DFT results

post-perovskite MgGeO3 (Cmcm), Nb substituting for Ge, 1 in 6 / DD-RSH-CAM (remark: doubtful) / calculated widest DOS gap near the Fermi level E$_F$: 3.346 eV [experimental value: undoped MgGeO3 (Pbca): optical gap 5.68 eV (polycrystal, 295 K, diffuse reflectance)]
BaNiSe$_2$O$_8$ (R$\bar{3}$, No. 148), neutral vacancy on the O sublattice (VO) (4-fold site), calculated in a cell of 36 atoms / HISS / calculated widest DOS gap near the Fermi level E$_F$: 5.241 eV / calculated energy separation between the highest filled and lowest empty states: 5.241 eV / net spin magnetic moment per cell: 6 Bohr magnetons / maximum spin magnetic moment on a single atom: 1.802 Bohr magnetons